{"formula": "Zn2Mo3O8", "sg": "P6_3mc", "xc": "r2SCAN+U", "bulk modulus B [GPa]": 191}
{"formula": "GaSbO3", "sg": "Pnma", "case": "Sn substituting for Ga", "xc": "the study of a defect in HSE06 (with r2SCAN's lattice and size correction)", "ionisation energy of the Sn donor (E_CBM − E_D) from HSE06 [eV]": 1.16, "acceptor transition level of the defect above the valence band maximum (HSE06) [eV]": 2.28, "HSE06 depth of the defect's deepest level from the nearer band edge [eV]": 1.16}
{"formula": "Ti5Mo2Zn2C6", "sg": "P-3m1", "xc": "r²SCAN", "net magnetic moment μ [Bohr magnetons per atom]": 0.00}
{"formula": "Gd3Sc2Al3O12", "sg": "Ia-3d", "xc": "r2SCAN+rVV10", "remark": "the magnetic order is undecided", "largest local moment [μB]": 6.88, "saturation magnetization [T]": 0.00, "energy of the lowest non-ferromagnetic order relative to the ferromagnetic state [meV per magnetic atom]": -1, "lab value": "ordered moment = 6.77 μB (powder, for Gd, field-saturated magnetisation per Gd at 2 K)"}
{"formula": "Sn3As2O", "sg": "Cm", "case": "(10-1) surface", "xc": "r²SCAN", "surface energy per unit area [J m-2]": 0.29}
{"formula": "ordered Hf0.5Zr0.5PdAu2", "sg": "P2/c", "case": "(010) surface", "xc": "r²SCAN", "surface energy per unit area [J m-2]": 1.43}
{"formula": "Be9C3N2", "sg": "I-4m2", "xc": "HSE06", "theoretical min. direct gap [eV]": 2.69}
{"formula": "ordered K0.5Na0.5SbS2", "sg": "C2", "xc": "HSE06", "theoretical min. direct gap [eV]": 1.93, "theoretical band gap in the presence of spin-orbit coupling [eV]": 1.85}
{"formula": "RbSc4Zr3N8", "sg": "C2/m", "xc": "r²SCAN", "atomic volume [Å³ per atom]": 12.7}
{"formula": "LiNiGe", "sg": "P6_3/mmc", "case": "(11-24) surface, no spin", "xc": "r²SCAN", "surface energy per unit area [J m-2]": 0.84}
{"formula": "TiV2C3", "sg": "C2/m", "xc": "r²SCAN", "bulk modulus B [GPa]": 302}
{"formula": "RbNdF4", "sg": "R-3m", "case": "element: F, temperature: 800, vacancies: 0", "xc": "PET-OMat corrected by r2SCAN+U, by classical dynamics", "log10 tracer self-diffusion coefficient of fluorine at 800 K with no defects introduced (DFT-corrected force-field MD, value or upper bound) [cm²/s]": -6.15, "log₁₀ of the 800 K F ionic conductivity σ (defect-free lattice, may be an upper limit) [log₁₀ of S/cm]": -0.95}
{"formula": "La4Ti4O12NF", "sg": "F-43m", "xc": "r2SCAN+U", "crystallographic density D_x [g/cm3]": 5.64, "ΔE vs. competing phases [meV/atom]": 138}
{"formula": "Li4TlBiO6", "sg": "P2/c", "xc": "r²SCAN", "atomic volume [Å³ per atom]": 10.8}
{"formula": "HgF2·H2O", "sg": "P21", "xc": "an optimally tuned hybrid (PBE-based, with a spin-orbit correction)", "min. direct gap minus E_g (optimally tuned hybrid DFT) [eV]": 0.01}
{"formula": "TlYSe2", "sg": "R-3m", "xc": "r²SCAN", "atomic volume [Å³ per atom]": 29.1}
{"formula": "Er5Pd2Cu2", "sg": "I4/mmm", "case": "H interstitial", "xc": "r²SCAN", "remark": "4f moments left out", "total magnetic moment of the cell with one extra H atom relative to the pristine cell [μB]": -0.95}
{"formula": "NaSc6Hf7N14", "sg": "R-3", "xc": "r²SCAN", "formation enthalpy [eV/atom]": -2.02}
{"formula": "AgScV2O7", "sg": "P2_1/c", "case": "(100) surface, slab: large", "xc": "the study of adsorption in HSE06 (starting from r2SCAN's structures)", "OH adsorption energy (HSE06) [eV]": 1.92}
{"formula": "Ca3HfSnO7", "sg": "Cc", "xc": "r²SCAN", "G [GPa]": 75, "Young's modulus of elasticity [GPa]": 192}
{"formula": "PdSn2", "sg": "P4/mbm", "case": "(203) surface", "xc": "r²SCAN", "surface energy per unit area [J m-2]": 0.67}
{"formula": "ZnBe2S3", "sg": "Cc", "xc": "r²SCAN", "splitting between the lowest and next conduction bands at the conduction band minimum [eV]": 0.07, "minimum energy spacing between the highest and second-highest valence bands near the band edge [eV]": 0.00, "minimum eigenvalue of the hole effective-mass tensor [m₀]": 0.91, "highest hole effective mass in any crystal direction [m₀]": 1.28, "depth of the highest opposite-spin valence state below the valence band maximum [eV]": 0.00, "energy separation between the highest and second-highest valence bands at the VBM k-point [eV]": 0.02}
{"formula": "Zr12TlInC6Te4", "sg": "P-6", "xc": "r²SCAN", "crystallographic density D_x [g/cm3]": 7.55, "cohesion energy [eV/atom]": 6.25, "N(E_F) [per eV per atom]": 0.254}
{"formula": "Zn2SiS4", "sg": "C222_1", "xc": "HSE06", "theoretical min. direct gap [eV]": 3.76}
{"formula": "2H-elemental silicon", "xc": "r²SCAN", "atomic volume [Å³ per atom]": 20.2, "lab value": "Si (Fd-3m): volume = 20.02 Å³/atom (298 K, diffraction)"}
{"formula": "Mg4HgS5", "sg": "I-4", "xc": "r²SCAN", "theoretical band gap [eV]": 2.88}
{"formula": "Ba21P4S14", "sg": "C2/m", "xc": "r2SCAN+rVV10", "E_exf [meV Å⁻²]": 27.4, "exfoliation energy per unit area without the van der Waals term [meV Å⁻²]": 21.5}
{"formula": "ScInB", "sg": "P-3m1", "xc": "r2SCAN+rVV10", "largest local moment [μB]": 0.14, "saturation magnetization [T]": 0.09, "absolute spin polarisation at the Fermi level [%]": 5, "energy of the lowest non-ferromagnetic order relative to the ferromagnetic state [meV per magnetic atom]": 5}
{"formula": "CsVN2", "sg": "Fd-3m", "xc": "HSE06", "theoretical band gap [eV]": 1.28}
{"formula": "ReOsB3", "sg": "Pnnm", "xc": "r²SCAN", "crystallographic density D_x [g/cm3]": 14.18, "ΔE vs. competing phases [meV/atom]": 11, "cohesion energy [eV/atom]": 7.22, "N(E_F) [per eV per atom]": 0.20}
{"formula": "Ag2ZnSiSe4", "sg": "Pc", "xc": "HSE06", "theoretical band gap [eV]": 2.12}
{"formula": "B2AsP", "sg": "I-42d", "xc": "HSE06", "theoretical min. direct gap [eV]": 2.05, "theoretical band gap in the presence of spin-orbit coupling [eV]": 1.82}